First-principles data

Al₂NiAgTi₂ (P6̄m2, No. 187) | OFR2 | formation energy from the elements: -0.31 eV per atom
Pt₃PdIr₄ (I4/mmm, No. 139) | PET-OMat-S (machine-learned potential) | bulk modulus B0: 273 GPa
NbTaCN (P3̄m1, No. 164) | HSE | bulk modulus B0: 322 GPa
ZrNb3C4 (I4/mmm) | SevenNet-l3i5 (machine-learned potential) | cell volume per atom: 11.8 Å³ per atom
PtSbTe (Pmn21) | GGA-PBEsol | bulk modulus B0: 105 GPa
RuGa2 (Fddd), at 3 GPa | r²SCAN | lowest optical phonon frequency at Γ (imaginary shown as negative): 83.13 cm-1
β-tin, (110) plane strained biaxially by -2% | GGA-PBEsol (remark: without LO-TO splitting) | maximum zone-center phonon frequency (no LO-TO splitting): 135 cm-1 [experiment: unstrained Sn (beta-Sn, body-centred tetragonal, I41/amd): highest zone-centre phonon 125.1 cm⁻¹ (300 K, Raman scattering)]
CrZnF₆ (R3̄, No. 148), +1.2% axial strain in the [0001] direction | HISS (remark: without LO-TO splitting) | maximum zone-center phonon frequency (no LO-TO splitting): 692 cm-1